crystal & symmetry & method & mean atomic volume [Å^3/atom] & experiment \\
\hline
AgBiS2 & Fd-3m & r2SCAN+rVV10 & 22 & AgBiS2 (P-3m1): volume 22.79 Å³/atom (diffraction) \\
beta-calcium tetrahydroborate & #84 & r²SCAN & 9 & - \\
TiAl & Cmcm & r²SCAN & 16 & - \\
Cs3BiCl6 & Fm-3m & r2SCAN+rVV10 & 41 & Cs3BiCl6 (C2/c): volume 36.04 Å³/atom (diffraction) \\
SrZn$_{2}$O$_{3}$ & #36 & PBEsol & 14 & - \\
LaOs$_{2}$Si$_{2}$ & #139 & r2SCAN+rVV10 & 18 & - \\
LaThBe$_{4}$C$_{4}$ & #123 & r²SCAN & 11 & - \\
NaAlSiS$_{4}$ & #82 & r²SCAN & 23 & - \\
PrPd5Zn2 & I4/mmm & PBEsol & 16 & - \\
Li5Cd2Bi5 & P4mm & r2SCAN+rVV10 & 23 & - \\
ordered K$_{0.5}$Li$_{0.5}$HgAs & #164 & r²SCAN & 25 & - \\
Li$_{17}$Sr$_{6}$Ni$_{6}$ & #225 & r²SCAN & 21 & - \\